{"formula": "BaSeI", "sg": "Immm, orthorhombic", "case": "at the lattice parameters of BaSeBr", "xc": "r2SCAN meta-GGA", "calculated minimum direct band gap [eV]": 2.111}
{"formula": "FeIr4", "sg": "C2/m", "xc": "optB88-vdW", "net magnetic moment μ [μB/atom]": 0.0}
{"formula": "In4Al3NSb6", "sg": "R3m, rhombohedral", "xc": "DFT (PBEsol)", "formation enthalpy [eV atom⁻¹]": 0.1}
{"formula": "Ti3B2O", "sg": "C2/m, monoclinic", "xc": "SevenNet-0 (machine-learned potential)", "mean atomic volume [Å³ per atom]": 11}
{"formula": "SrMoSe4", "sg": "I41/amd, tetragonal", "xc": "HSE06 hybrid DFT", "ρ_calc [g cm⁻³]": 4.129, "mean nearest-neighbour distance [Å]": 2.443, "lattice parameter along the a axis [Å]": 10.10, "cell parameter along the c axis [Å]": 7.882, "mean first-shell distance at the Se site [Å]": 2.295}
{"formula": "Mo4CrMn3", "sg": "P4/mmm", "case": "+2% biaxial strain in the (001) plane", "xc": "DFT (PBEsol)", "net magnetic moment μ [μB/atom]": 0.2}
{"formula": "TaWMo2S8", "sg": "P3m1, trigonal", "xc": "r2SCAN+D3(BJ)", "formation enthalpy [eV atom⁻¹]": -1.1}
{"formula": "TiZrV2Se8", "sg": "P2/m, monoclinic", "case": "under 1 GPa pressure", "xc": "HSE06+D3(BJ)", "net magnetic moment μ [μB/atom]": 0.2}
{"formula": "Pb3Be3S2Se4", "sg": "Cm, monoclinic", "xc": "LDA (VWN)", "remark": "doubtful", "CBM effective mass [mₑ]": 0.88}
{"formula": "Fe4Ni2AlGa", "sg": "P-4m2, tetragonal", "xc": "DFT (PBEsol)", "net magnetic moment μ [μB/atom]": 1.2}
{"formula": "Cr8N", "sg": "P42/mnm, tetragonal", "xc": "r2SCAN meta-GGA", "bulk elastic modulus [GPa]": 280}
{"formula": "Zr3ReAl3Si2", "sg": "P-62m, hexagonal", "case": "+2% strain applied along the [0001] axis", "xc": "DFT (PBEsol)", "N(E) within ~0.2 eV of EF [states/eV per atom]": 0.553, "ΔE vs. the undeformed cell [meV/atom]": 3.733, "σ_uniaxial (tensile > 0) [GPa]": 3.645}
{"formula": "Zr2PtNiSi4", "sg": "Pm", "case": "+3% biaxial strain in the (100) plane", "xc": "r2SCAN meta-GGA", "mean atomic volume [Å³ per atom]": 16}
{"formula": "TiZrO4", "sg": "C2/m, monoclinic", "xc": "RS-DDH", "calculated band gap [eV]": 5.0, "measured": "TiZrO4 (alloy, Pbcn): band gap 3.65 eV (diffuse reflectance at room temperature)"}
{"formula": "InLu5N6", "sg": "C2/m, monoclinic", "xc": "DFT (PBEsol)", "formation enthalpy [eV atom⁻¹]": -1.6}
{"formula": "Ge2S3Se", "sg": "Pm, monoclinic", "xc": "r2SCAN+D3(BJ)", "mean atomic volume [Å³ per atom]": 20}
{"formula": "Cd4HgZnTe6", "sg": "P3m1", "case": "+2% uniaxial strain along [0001]", "xc": "r2SCAN meta-GGA", "calculated minimum direct band gap [eV]": 0.603}
{"formula": "C2H7N3O2", "sg": "P-1, triclinic", "case": "ε_biax = +2.4% in the (010) plane", "xc": "r2SCAN meta-GGA", "CBM effective mass [mₑ]": 3.43}
{"formula": "URh2Ge2", "sg": "I4/mmm, tetragonal", "case": "+0.8% strain applied along the [100] axis", "xc": "MACE-MPA-0 (machine-learned potential)", "ΔE vs. the undeformed cell [meV/atom]": 0.473, "σ_uniaxial (tensile > 0) [GPa]": 1.075}
{"formula": "Cu2CdSiS4", "sg": "Pmn21, orthorhombic", "case": "ε_biax = +1.5% in the (010) plane", "xc": "SevenNet-l3i5 (machine-learned potential)", "ΔE vs. the undeformed cell [meV/atom]": 3.063, "average of the two in-plane principal stresses (tension taken as positive) [GPa]": 1.668}
{"formula": "CuIn6Sb2", "sg": "P-6", "xc": "DFT (PBEsol)", "N(E) within ~0.4 eV of EF [states/eV per atom]": 0.446, "total energy with respect to the P-62m configuration with 50% unlike-atom pairs [meV/atom]": 26.16}
{"formula": "C10H6S2", "sg": "P-1, triclinic", "xc": "HSE06+D3", "mean atomic volume [Å³ per atom]": 12, "measured": "volume 11.80 Å³/atom (298 K, diffraction)"}
{"formula": "MnRuBr6", "sg": "C2/m, monoclinic", "xc": "mBEEF", "net magnetic moment μ [μB/atom]": 0.8}
{"formula": "Pb5ZnSe3Te3", "sg": "P3m1, trigonal", "xc": "HSE06 hybrid DFT", "calculated band gap [eV]": 0.9}
{"formula": "Zr2SnSSe5", "sg": "Cm, monoclinic", "case": "ε_biax = +0.8% in the (001) plane", "xc": "BEEF-vdW", "mean atomic volume [Å³ per atom]": 29}
{"formula": "MnAgCuAl", "sg": "F-43m, cubic", "case": "+2% equibiaxial strain in (001), other strain components zero", "xc": "PBEsol+DMFT", "maximum dynamically screened moment of a d shell in the paramagnetic state [Bohr magnetons]": 3.558, "max. d-shell μ_inst [Bohr magnetons]": 3.682}
{"formula": "LaY4", "sg": "Cmmm", "xc": "HSE06 hybrid DFT", "N(E) within ~0.2 eV of EF [states/eV per atom]": 1.189, "polycrystalline shear modulus in the Voigt-Reuss-Hill approximation [GPa]": 23.52, "E_VRH [GPa]": 57.67, "relative energy vs. the R-3m polymorph [meV/atom]": -28.10, "Poisson's ratio (Voigt–Reuss–Hill average)": 0.226, "polycrystalline P-wave velocity [km/s]": 3.745}
{"formula": "Zr3Pt4As4", "sg": "I-42m, tetragonal", "xc": "r2SCAN meta-GGA", "bulk elastic modulus [GPa]": 125}
{"formula": "rhombohedral Bi", "sg": "R-3m", "case": "+2.25% shear strain between [1-100] and [11-20]", "xc": "DFT (PBEsol)", "ΔE vs. the undeformed cell [meV/atom]": 1.246, "shear stress component [GPa]": 0.533}
{"formula": "KIrS2", "sg": "P-3m1, trigonal", "xc": "HSE06 hybrid DFT", "calculated minimum direct band gap [eV]": 2.551, "polycrystalline shear modulus in the Voigt-Reuss-Hill approximation [GPa]": 44.21, "E_VRH [GPa]": 111.8, "C11 [GPa]": 174.8, "C12 [GPa]": 57.57, "C13 [GPa]": 37.60}
{"formula": "ZnNi5", "sg": "Cmmm, orthorhombic", "case": "uniaxially strained by +3% along [100], zero transverse strain", "xc": "HSE06 hybrid DFT", "calculated band gap [eV]": 0.0}
{"formula": "TaCoNiGa", "sg": "P4/nmm, tetragonal", "xc": "HSE12s", "N(E) within ~0.4 eV of EF [states/eV per atom]": 0.282, "DOS spin polarization near EF [%]": -21.51, "largest on-site spin moment [Bohr magnetons]": 1.816}